DFT results

Formula	Symmetry	System	Functional	Remark	Result	observed
monoclinic NiAsS4	C2/m, #12	-	MS-PBEl	doubtful: it includes the strain energy of another functional's geometry	ΔHf 0.0 eV atom⁻¹	-
orthorhombic SnGeSe4	Cmmm, #65	-	DFT-PBEsol	-	ΔHf 0.0 eV atom⁻¹	-
orthorhombic Ti2Co2Cu	Immm, #71	at the lattice parameters of Ti2Co2Al	DFT (LDA)	-	average DOS within approximately ±0.2 eV of the Fermi level 1.106 states/eV per atom	-
rhombohedral sulfur	R-3, #148	P = 0.5 GPa	r²SCAN+D3(BJ)	without LO-TO splitting	highest-frequency Γ mode without LO–TO splitting 473 cm-1	S (R-3) at ambient pressure: highest zone-centre phonon 471 cm⁻¹ (183 K, Raman)
A15 Ti3Ir	Pm-3n, #223	-	HISS	-	volume 15 A^3/atom	volume 15.71 Å³/atom (diffraction)
trigonal Ga5AlN4As2	P3m1, #156	-	PET-MAD-S 1.6 (machine-learned potential)	-	elastic stiffness coefficient c44 59.17 GPa; νH 0.301; polycrystalline longitudinal sound velocity 6.058 km/s; transverse wave speed cT in a polycrystalline solid 3.231 km/s; θD from the mean sound velocity 441.4 K	-
orthorhombic LaCuPdAu	Pmmm, #47	-	vdW-DF3-opt1	-	ΔHf -0.3 eV atom⁻¹	-
CoNiAl4	P4/mmm	-	DFT-HSE06	-	average DOS within approximately ±0.4 eV of the Fermi level 0.423 states/eV per atom; largest normal-mode wavenumber at the simulation cell's Brillouin-zone center 332.6 cm-1	-
W2TaSi6	Fmmm	-	DFT-HSE06	-	average DOS within approximately ±0.2 eV of the Fermi level 0.216 states/eV per atom	-
trigonal Ta2TiCo9	P-3m1, #164	+3% (0001) biaxial strain	DFT-r2SCAN	-	minimum optical phonon frequency ω_min at the Γ point (imaginary modes negative) 99.19 cm-1	-
CaNi2Zn2	I4/mmm	-	PET-OMat-S (machine-learned potential)	-	volume 17 A^3/atom	-
orthorhombic Hg2Al	Cmmm, #65	-	r²SCAN+D3(BJ)-ATM	-	average DOS within approximately ±0.2 eV of the Fermi level 0.374 states/eV per atom	-
Sr2IrRuFe2Si4	C222	-	DFT-HSE06	-	average DOS within approximately ±0.2 eV of the Fermi level 0.327 states/eV per atom; spin polarization around the Fermi energy 12.99 %	-
wurtzite cadmium telluride	-	P = 4 GPa	DFT-r2SCAN	-	minimum optical phonon frequency ω_min at the Γ point (imaginary modes negative) 17.59 cm-1	-
Ti2Sn	P63/mmc	at 8 GPa	DFT-PBEsol	doubtful: the average over energy may be far from the value at the Fermi level itself, and can even change the other way	average DOS within approximately ±0.2 eV of the Fermi level 0.538 states/eV per atom	-
rhombohedral CsAcSeTe	R3m, #160	-	HSE03	-	calculated VBM–CBM gap 2.5 eV	-
tetragonal ZnCd2HgS4	P-42m, #111	-	WC	-	ΔHf -0.6 eV atom⁻¹	-
SrHfO3	Cmcm	+3% biaxial strain in the (010) plane, other dimensions held	DFT-r2SCAN	-	mean nearest-neighbor separation 2.220 angstrom; shortest Hf–neighbor distance in the first coordination shell 2.083 angstrom; distance from Hf to its farthest first-shell neighbor 2.131 angstrom	-
tetragonal ScIrCoIn	I-4m2, #119	-	DFT-r2SCAN	-	average DOS within approximately ±0.4 eV of the Fermi level 0.411 states/eV per atom; largest normal-mode wavenumber at the simulation cell's Brillouin-zone center 274.0 cm-1	-
Sr2MgAu	Amm2	-	PET-OMat-S (machine-learned potential)	-	ΔHf -0.4 eV atom⁻¹	-
Ca3VO4	P2/c	-	DFT-PBEsol	-	bulk modulus B0 132 GPa	-
cubic V6IrGe	Pm-3, #200	-	PET-OMat-S (machine-learned potential)	-	Hill-averaged shear modulus GH 99.59 GPa; polycrystalline Young's modulus (Hill) 256.5 GPa; elastic stiffness coefficient c11 381.3 GPa; elastic stiffness coefficient c12 111.5 GPa; elastic stiffness coefficient c44 81.14 GPa; νH 0.288	-
rhombohedral YNi2Ge	R-3m, #166	-	r²SCAN-L	-	average DOS within approximately ±0.2 eV of the Fermi level 0.617 states/eV per atom; average Fermi velocity 5.106 10⁵ m/s	-
rhombohedral Hf2CSe	R-3m, #166	-	DFT-r2SCAN	-	ΔHf -1.3 eV atom⁻¹	-
GaN	P42/mnm	-	HSEsol	-	calculated VBM–CBM gap 3.1 eV	GaN (P63mc): band gap 3.44 eV (direct)
Ta2V3Re	R-3m	-	PET-OMat-S (machine-learned potential)	-	volume 15 A^3/atom	-
tetragonal CoAg2SnTe4	I-42m, #121	-	SevenNet-l3i5 (machine-learned potential)	not the ground state	elastic stiffness coefficient c44 12.17 GPa; νH 0.413; polycrystalline longitudinal sound velocity 2.907 km/s; transverse wave speed cT in a polycrystalline solid 1.121 km/s; θD from the mean sound velocity 120.0 K	-
tetragonal BaRu2BGe2	P4/mmm, #123	-	SOGGA	-	ΔHf -0.4 eV atom⁻¹	-
orthorhombic Cu3Ni3Sn2	Fmmm, #69	+3% (100) biaxial strain	DFT-r2SCAN	without LO-TO splitting	highest-frequency Γ mode without LO–TO splitting 246 cm-1	-
hexagonal Sc2TiO	P6_3/mmc, #194	-	DFT-HSE06	-	volume 16 A^3/atom	-
tetragonal Ag2Pd2SnSb	P4mm, #99	-	OFR2	-	average DOS within approximately ±0.2 eV of the Fermi level 0.354 states/eV per atom	-
hexagonal HfTaAlC	P-6m2, #187	-	DFT-PBEsol	-	elastic stiffness coefficient c33 290.0 GPa; elastic stiffness coefficient c44 133.9 GPa; νH 0.222; polycrystalline longitudinal sound velocity 5.531 km/s; transverse wave speed cT in a polycrystalline solid 3.307 km/s; θD from the mean sound velocity 441.4 K	-